DFT results

compound, symmetry, system, functional, remark, result, observed
triclinic ordered Ag2ZnSiSe1.5S2.5, "P1, triclinic", "+4.5% strain along [100], no Poisson relaxation", PBEsol, doubtful, mean clamped-ion dielectric constant 7.357; orientationally averaged refractive index in the long-wavelength limit 2.712, -
BeO, F-43m, "+2% biaxial strain in the (110) plane, other dimensions held", HSE06, -, calculated E_g^dir 8.960 eV, "unstrained BeO (wurtzite, P63mc): band gap = 10.6 eV"
cubic ordered Zr0.5Ti0.5F3, "Fm-3m, cubic", -, PBEsol+SOC, not the ground state, calculated band gap E_g 0.00 eV, -
orthorhombic ordered Sr0.5Ca0.5Au, "Amm2, orthorhombic", -, r²SCAN, -, density of states within about 0.2 eV of the Fermi energy 0.576 states/eV per atom; ⟨v_F⟩ 5.222 10⁵ m/s; direction-averaged ω_p 4.397 eV; directionally averaged resistivity–mean free path product 16.04 10⁻¹⁶ Ω m², -
tetragonal NbZnPt2, "P4/mmm, tetragonal", -, HSE06, -, density of states within about 0.4 eV of the Fermi energy 0.495 states/eV per atom; maximum phonon frequency at Γ (simulation cell) 241.6 1/cm; formation energy referenced to the P4/mmm phases of NbPt and ZnPt 295.2 meV atom⁻¹, -
GaAl4As5, I-4m2, -, PBEsol, doubtful, m_e* 0.32 m_e, -
orthorhombic ordered Mg0.5Cd0.25Zn0.25Te0.5Se0.5, "Pmm2, orthorhombic", -, HISS, -, calculated E_g^dir 2.508 eV, -
tetragonal Al3BN2P2, "P-4m2, tetragonal", -, PBEsol, -, Debye temperature from elastic constants 792.9 K, -
tetragonal Ti3Pt2Au, "P4/mmm, tetragonal", -, r²SCAN, -, density of states within about 0.2 eV of the Fermi energy 1.140 states/eV per atom, -
tetragonal RbCsMgBr2Cl2, "I4mm, tetragonal", -, BLYP, -, m_e* 0.39 m_e, -
orthorhombic ZrSe2, "Pbca, orthorhombic", -, HISS, -, calculated E_g^dir 1.701 eV, ZrSe2 (P-3m1): smallest direct gap = 1.61 eV
tetragonal Ba3Lu2O7, "I4/mmm, tetragonal", +1% isotropic strain within the (110) plane, MACE-MPA-0 (machine-learned potential), -, lowest optical phonon frequency at Γ (imaginary shown as negative) 41.18 1/cm, -